formula; space group; case; measured; functional; remark; result
orthorhombic La₂CP₃; Imm2; on the lattice of La2B3C; -; PBEsol; -; density of states within about 0.2 eV of the Fermi energy 0.408 states/eV per atom
orthorhombic Hf₅Cr; Cmmm; -; -; vdW-DF3-opt1; -; atomic volume 19.8 Å³/atom
tetragonal MgAu₂SiTe₄; I4̄2m; -; -; PET-OMat-S (machine-learned potential); -; atomic volume 31.4 Å³/atom
trigonal ordered Sc₀.₅In₀.₅N; P3̄m1; -; -; r2SCAN; -; B0 199 GPa
orthorhombic ordered Hg₀.₅Zn₀.₅S₀.₅Te₀.₅; I2₁2₁2₁; -0.75% uniaxial strain along [001]; -; Stillinger-Weber (force field); -; atomic volume 26.4 Å³/atom
orthorhombic CsAg₂Bi; Pmmn; -; -; HLE17; -; density of states within about 0.4 eV of the Fermi energy 0.091 states/eV per atom
monoclinic CsRbThGeS₄; P2/m; -; -; r2SCAN+SOC; -; hole effective mass (harmonic mean over directions) 0.665 m_0
orthorhombic TiFe₂Co₂Au; Imm2; -; -; r2SCAN; doubtful; lowest optical-branch frequency at the BZ center (negative for an imaginary mode) 117.5 cm-1
RbC2O2; C2/m; -; -; HSE06; -; calculated band gap Eg 4.23 eV
monoclinic ordered RbLiCdSe₀.₅S₁.₅; C2; -; -; PBEsol; -; "longitudinal acoustic velocity (polycrystalline average) 3.328 km/s; transverse sound velocity vt of the polycrystalline aggregate 1.842 km/s; Debye temperature (elastic) 211.3 K"
SrCaPt3Zn; R3m; -1.5% uniaxial strain along [1-100]; -; PBEsol; without LO-TO splitting; highest optical phonon frequency at Γ 229 cm-1
orthorhombic Cs₂GeP₂; Ibam; -; -; r2SCAN+SOC; -; E_f -0.52 eV atom⁻¹
trigonal Pd₂GaAl₂; P3̄m1; -; -; LDA; -; density of states within about 0.2 eV of the Fermi energy 0.229 states/eV per atom
tetragonal Ba₂Pb₂SbSe₂Br; I4/mmm; -; -; HISS; -; hole effective mass (harmonic mean over directions) 0.383 m_0
AgCuIn2Se2Te2; C2; -; -; r2SCAN0; -; calculated band gap Eg 1.75 eV
Nb3VP4; P3m1; on the lattice of Hf3VP4; -; PET-OMat-S (machine-learned potential); without LO-TO splitting; highest optical phonon frequency at Γ 335 cm-1
monoclinic BaTaNbO₆; Cm; -; -; r2SCAN; -; "lowest optical-branch frequency at the BZ center (negative for an imaginary mode) 81.20 cm-1; average high-frequency dielectric constant 3.775; n∞ (orientational average) 1.943"
rhombohedral BaSiF₆; R3̄m; -; -; PBEsol+D3; -; calculated band gap Eg 7.47 eV
monoclinic Pd₇Au; C2/m; -; -; EAM (force field); -; B0 186 GPa
Na5LiO6; Cm; -; -; r2SCAN; -; "density ρ 2.420 g/cm^3; avg. NN distance rNN 1.865 Å; lattice constant a 6.250 Å; b-axis length 12.22 Å; cell length c 4.330 Å; conventional unit-cell parameter β 115.3 degrees"
trigonal AlAu; P3̄m1; 2 + 2 superlattice; AlAu (monoclinic B31, P21/m): band gap 0 eV (metallic, no gap); HSE06; -; calculated band gap Eg 0.00 eV
bridgmanite (MgSiO₃); Pnma; -; formation enthalpy -1457 kJ/mol, or -3.0206 eV/atom (Mg-perovskite, 298 K); r2SCAN+rVV10; -; E_f -2.94 eV atom⁻¹
monoclinic RhPt₂Al₂; C2/m; -; -; r2SCAN; -; "lattice constant a 7.114 Å; b-axis length 4.105 Å; cell length c 5.148 Å; density ρ 12.09 g/cm^3; avg. NN distance rNN 2.513 Å; average distance between Rh and its 6 nearest neighbours 2.539 Å"
chalcopyrite CuGaS2; I-42d; -1% uniaxial strain along [110]; unstrained CuGaS2 (chalcopyrite, I-42d): highest zone-centre phonon 372 cm⁻¹ (Raman spectroscopy); r2SCAN; without LO-TO splitting; highest optical phonon frequency at Γ 364 cm-1
monoclinic ordered Ge₀.₅Sn₀.₅O₂; P2/c; -; -; r2SCAN; -; "G_VRH 114.0 GPa; Young's modulus (Voigt–Reuss–Hill average) 293.0 GPa; Poisson's ratio (Hill) 0.286; longitudinal acoustic velocity (polycrystalline average) 7.506 km/s; transverse sound velocity vt of the polycrystalline aggregate 4.112 km/s"
tetragonal LuInOSe₂; P4/nmm; -; -; PBEsol+SOC; -; CBM effective mass 0.12 m_0
cubic WO₂; Fm3̄m; -; WO2 (monoclinic, P21/c): density 10.8 g/cm³ (298 K); r2SCAN; -; "lattice constant a 4.904 Å; density ρ 12.16 g/cm^3; avg. NN distance rNN 2.123 Å; average distance between W and its 8 nearest neighbours 2.123 Å"
cubic YScAgIn; F4̄3m; -; -; SevenNet-l3i5 (machine-learned potential); -; E_f -0.39 eV atom⁻¹
tetragonal ErFe₂Si₂; I4/mmm; -; -; HSE06; -; calculated band gap Eg 0.00 eV
WTi3N4; Pmm2; -; -; PBEsol; -; "longitudinal acoustic velocity (polycrystalline average) 8.398 km/s; transverse sound velocity vt of the polycrystalline aggregate 5.048 km/s; Debye temperature (elastic) 782.2 K"
orthorhombic NbPt₂Cu; Pmmm; on the lattice of WPt2Cu; -; r2SCAN; without LO-TO splitting; highest optical phonon frequency at Γ 239 cm-1
hexagonal NbPdGe; P6₃/mmc; -; -; PBEsol; -; B0 194 GPa